Simulation summary

Formula, Space group, System, observed, Theory, Calculated smallest direct gap [eV]
Y₂GaN₃, I4/mmm, -, -, LDA (VWN), 0.672
CdCl2-type cadmium bromide, -, -, optical gap = 4.96 eV (lowest exciton absorption band), HSE03, 3.912
LiGeNO, Pca2₁, -, -, mBJ, 4.994
InAuS₃, C2/c, -, -, DFT (PBE), 0.664
ZrHfO₄, P-4m2, external pressure of 3 GPa, -, HSE06@PBE, 6.367
SiO₂ (silica), P6₃22, +0.75% (11-20) biaxial strain, "unstrained SiO2 (P42/mnm): optical gap = 8.75 eV (single crystal, 290 K, optical absorption threshold)", r2SCAN meta-GGA, 6.197
Hf₄Se₇Te, Pm, +3% (001) biaxial strain, -, rev-vdW-DF2, 0.208
GeSiO₄, P2₁, -, -, r2SCAN meta-GGA, 4.490